DFT results

According to r2SCAN, Ru3SiGe4 in P3m1, #156 has a lattice constant a of 3.898 Å, a lattice constant c of 10.74 Å, a density of 7.303 g/cm³, a mean distance to the nearest neighbour of 2.428 Å, a shortest distance from Si to its first shell of neighbours of 2.399 Å and a longest distance from Si to its first shell of neighbours of 2.583 Å.
At the LAK level, Ir4Cd in R-3m (+1.5% biaxial strain in the (0001) plane, other dimensions held) shows a density of states within about 0.2 eV of the Fermi level of 0.896 states/eV per atom.
At the EAM (force field) level, FeCo3PtNi3 in Pmm2, #25 (+2.4% strain applied along the [010] axis) shows a volume of 11.5 Å³ per atom.
At the SevenNet-0 (machine-learned potential) level, ordered Mg0.625Cd0.375S in P-4, #81 shows a bulk modulus of 54 GPa.
According to HSE06, Sr2H2ClBr in P4mm, #99 (+4.5% shear deformation between [110] and [001]) has a theoretical smallest direct gap of 4.963 eV.
According to HSE06@PBE, ordered Sn0.75Si0.25O2 in R-3, #148 (lattice fixed to that of Sn3GeO8) has a theoretical band gap of 1.91 eV.
At the EAM (force field) level, Ti2CuAl in P4/mmm, #123 shows a volume of 16.0 Å³ per atom.
According to r2SCAN, Tl2BiAsSnS6 in P3, #143 (lattice fixed to that of K2BiAsSnS6) has a theoretical band gap of 1.18 eV.
According to PBE+D3(BJ), ZnS in P6422 (remark: without LO-TO splitting) has a highest zone-center phonon frequency of 335 cm⁻¹. Experimentally, ZnS (F-43m) has a highest zone-centre phonon of 277.5 cm⁻¹ (16 K, Raman scattering).
At the HSE06@PBE level, ordered Ge0.25Si0.75O2 in C2, #5 shows a theoretical band gap of 6.58 eV.
At the PBEsol level, yttrium vanadate in I41/amd, #141 (+1.5% strain applied along the [110] axis) shows a mean transverse strain of -0.620 %.
According to mBJ, ordered ZnGa1.5Al0.5O4 in R-3m, #166 has a theoretical smallest direct gap of 4.890 eV.